[PBE] rhombohedral SnIn2ZrO6 in R32: cell volume per atom = 13.9 Å³/atom
[rev-vdW-DF2] Pt10Zn3Sn3 in Amm2 (remark: doubtful: it includes the strain energy of another functional's geometry): formation energy = -0.27 eV atom⁻¹
[PBEsol] trigonal GaAl2As3 in P3m1 (remark: doubtful): static dielectric constant κ = 13.1
[LDA] tetragonal Pb2ZrTiO4S2 in I4mm: unit cell dimension a = 5.471 Å, lattice constant c = 11.26 Å, mass per unit volume = 6.719 g/cm^3, average distance from each atom to its closest neighbor = 2.151 Å
[WC] Zn3MoN4 in Pmc21: effective mass of electrons = 0.80 mₑ
[rVV10] Mo2Al in I4/mmm (remark: doubtful: it includes the strain energy of another functional's geometry): formation energy = -0.13 eV atom⁻¹
[PBEsol] anatase-type SnO2 in I41/amd, -3% uniaxial strain along [110]: lowest optical phonon frequency at Γ (imaginary shown as negative) = 138.5 cm⁻¹, orientationally averaged electronic relative permittivity εr,∞ = 4.169, n∞ (orientational average) = 2.042 [experiment: unstrained SnO2 (P42/mnm): refractive index = 2.04; unstrained SnO2 (rutile, P42/mnm): electronic permittivity = 3.9]
[LDA] monoclinic CdZn3Se2Te2 in Pm, at 0.5 gigapascals: calculated minimum direct band gap = 0.617 eV
[PET-OMAD-S (machine-learned potential)] MgCdZnO3 in P3m1, +3% uniaxial strain along [0001]: strain energy = 6.195 meV per atom, uniaxial tensile stress (negative in compression) = 5.152 GPa
[PBEsol] Mg3CdO4 in Cm, at 2 GPa: effective mass of electrons = 0.29 mₑ
[PBE+D3(BJ)-ATM] hexagonal InGaAl2N4 in P-6m2, at 2 gigapascals: calculated bandgap = 1.41 eV
[PBEsol] hcp Ag in P6_3/mmc: unit cell dimension a = 2.852 Å, lattice constant c = 4.740 Å, mass per unit volume = 10.73 g/cm^3, average distance from each atom to its closest neighbor = 2.852 Å [experiment: a = 2.93, c = 4.79 Å (diffraction); Ag (Fm-3m): density = 10.49 g/cm³ (at STP)]
[PBEsol] tetragonal GaAl2Sb3 in I-4m2 (remark: without LO-TO splitting): highest-frequency Γ mode without LO–TO splitting = 334 cm⁻¹
[PBEsol] trigonal MgZn3O4 in P3m1, -0.5% biaxial strain parallel to (11-20): hole eff. mass (directional harmonic avg.) = 0.615 mₑ, strain energy = 0.394 meV per atom, average in-plane stress (tensile positive) = -0.912 GPa
[r2SCAN] Ga3P2As in Imm2: vL (polycrystal) = 5.851 km/s, polycrystalline shear wave velocity = 3.438 km/s, elastic-constant Debye temperature TD = 411.1 K
[MACE-MPA-0 (machine-learned potential)] PdNi3SiGe3 in Pm (remark: without LO-TO splitting): highest-frequency Γ mode without LO–TO splitting = 327 cm⁻¹
[PBEsol] CaTiCd4Sb4 in P2/m, -2.4% uniaxial strain along [010]: cell volume per atom = 25.8 Å³/atom
[LDA] hexagonal GaBNP in P-6m2, +0.5% biaxial strain parallel to (0001): hole eff. mass (directional harmonic avg.) = 0.214 mₑ, strain energy = 1.170 meV per atom, average in-plane stress (tensile positive) = 2.921 GPa
[LDA] tetragonal BaTiO3 in P4mm (remark: doubtful: it includes the strain energy of another functional's geometry): energy per atom referenced to the Amm2 structure = -0.58 meV per atom
[PBE] BaPbSn2O6 in P4/mmm, -2% uniaxial strain along [110] (remark: doubtful): hole eff. mass (directional harmonic avg.) = 1.450 mₑ
[r2SCAN] trigonal HfNbWC3 in P3m1: N(E) within ~0.2 eV of EF = 0.339 states/eV per atom
[revPBE] GaAl2B2N5 in R3m: effective mass of electrons = 0.41 mₑ
[r2SCAN] hexagonal Co2NiCu in P-6m2: magnetic moment = 1.08 Bohr magnetons per atom
[PBEsol] FeAlF5 in Immm, +2.25% uniaxial strain along [010]: maximum spin magnetic moment on a single atom = 3.560 μB, strain energy = 2.008 meV per atom, uniaxial tensile stress (negative in compression) = 2.999 GPa